Lattice constant c, by material and method

chalcopyrite CuGaSe2. Calculations give 10.98 Å with DFT-LDA, 11.1 Å with r²SCAN, 11.27 Å with GGA-PBE, 11.1 Å with PBE0 and 11.08 Å with GGA-PBEsol. Measurements give 11 Å (chalcopyrite, 298 K).

CeRuSi (P4/nmm). Calculations give 6.651 Å with GGA-PBEsol. Experiment gives 6.894 Å (diffraction).

rhombohedral NaAsF6 (R-3). Calculations give 14.2 Å with GGA-PBEsol. Measurements give 13.979 Å (powder XRD).

dolomite CaMg(CO3)2. Calculations give 16.09 Å with HSE, 15.51 Å with DFT-LDA, 16.22 Å with GGA-PBE, 15.91 Å with r²SCAN and 15.85 Å with GGA-PBEsol. Experiment gives 15.96 Å (dolomite), 16.01 Å (dolomite, hexagonal axes), 15.984 Å (dolomite, single crystal, X-ray diffraction) and 15.95 Å (dolomite).

BaH5O3Br (P4/nmm). Calculations give 11.66 Å with r²SCAN+D3(BJ). Measurements give 11.718 Å (diffraction).

HoRu2Ge2 (I4/mmm). Calculations give 9.814 Å with GGA-PBEsol. Experiment gives 9.801 Å (CeAl2Ga2 type).

La5Sn3I (P63/mcm). Calculations give 7.154 Å with r²SCAN. Measurements give 6.987 Å (diffraction).

YbAgGe (P-62m). Calculations give 4.273 Å with GGA-PBE, 4.207 Å with GGA-PBEsol, 4.239 Å with r²SCAN, 4.23 Å with AM05 and 4.437 Å with HSE. Measurements give 4.14 Å (ZrNiAl type, 298 K).